First-principles data

With DFT-PBEsol, we obtain for InBPSb (R3m, #160) (under biaxial strain of -1.5% in the (0001) plane) a Hill-averaged shear modulus GH of 47.89 GPa, a VRH-averaged elastic modulus E of 120.9 GPa, a second-order elastic constant C11 of 155.2 GPa, a second-order elastic constant C12 of 48.54 GPa and a second-order elastic constant C13 of 40.78 GPa.
With SevenNet-0 (machine-learned potential), we obtain for TaCo2Al (P4/mmm, #123) a Hill-averaged shear modulus GH of 36.84 GPa, a VRH-averaged elastic modulus E of 103.7 GPa, a second-order elastic constant C11 of 222.5 GPa, a second-order elastic constant C12 of 157.1 GPa, a second-order elastic constant C13 of 170.9 GPa and a second-order elastic constant C33 of 240.7 GPa.
Calculations on MoV2 (Fd-3m, #227) with MACE-MPA-0 (machine-learned potential) yield a Hill-averaged shear modulus GH of 73.30 GPa, a VRH-averaged elastic modulus E of 197.0 GPa, a second-order elastic constant C11 of 289.8 GPa, a second-order elastic constant C12 of 171.0 GPa, a second-order elastic constant C44 of 84.36 GPa and a Poisson's ratio (Hill) of 0.344.
Calculations on RbKMg2F6 (Fm-3m) with DFT-PBE yield a Hill-averaged shear modulus GH of 42.06 GPa, a VRH-averaged elastic modulus E of 103.9 GPa, an ω_max(Γ) of the simulation cell of 453.2 cm^-1, a Poisson's ratio (Hill) of 0.236, a polycrystalline longitudinal sound velocity of 5.912 km s⁻¹ and an isotropic aggregate VS of 3.477 km s⁻¹.
Experiment gives AgCl (Fm-3m) a shear modulus of 8.1 GPa (rocksalt), a Young's modulus of 20 GPa, a C11 of 60.1 GPa (single crystal, 293 K, ultrasonic), a C12 of 36.1 GPa (cubic, single crystal, 298 K) and a C44 of 6.89 GPa (at a low temperature, from ultrasonic speeds of sound, on a single crystal). With DFT (LDA), we obtain for B1 AgCl a Hill-averaged shear modulus GH of 8.79 GPa, a VRH-averaged elastic modulus E of 25.30 GPa, a second-order elastic constant C11 of 98.40 GPa, a second-order elastic constant C12 of 55.34 GPa, a second-order elastic constant C44 of 4.33 GPa and an ω_max(Γ) of the simulation cell of 208.9 cm^-1.
Calculations on zinc-blende AlP with PET-OMAD-S (machine-learned potential) yield a Hill-averaged shear modulus GH of 43.01 GPa, a VRH-averaged elastic modulus E of 110.0 GPa, a second-order elastic constant C11 of 121.4 GPa, a second-order elastic constant C12 of 63.67 GPa, a second-order elastic constant C44 of 56.18 GPa and an ω_max(Γ) of the simulation cell of 431.9 cm^-1.
With PET-OMAD-S (machine-learned potential), we obtain for FeSi-type RuSi (P213) a Hill-averaged shear modulus GH of 90.75 GPa, a VRH-averaged elastic modulus E of 237.0 GPa, a second-order elastic constant C11 of 285.2 GPa, a second-order elastic constant C12 of 162.5 GPa, a second-order elastic constant C44 of 118.0 GPa and a Poisson's ratio (Hill) of 0.306.
With PET-OMAD-S (machine-learned potential), we obtain for NiAs-type PtBi a Hill-averaged shear modulus GH of 31.18 GPa, a VRH-averaged elastic modulus E of 85.48 GPa, a second-order elastic constant C11 of 144.1 GPa, a second-order elastic constant C12 of 95.02 GPa, a second-order elastic constant C13 of 80.46 GPa and a second-order elastic constant C33 of 197.1 GPa.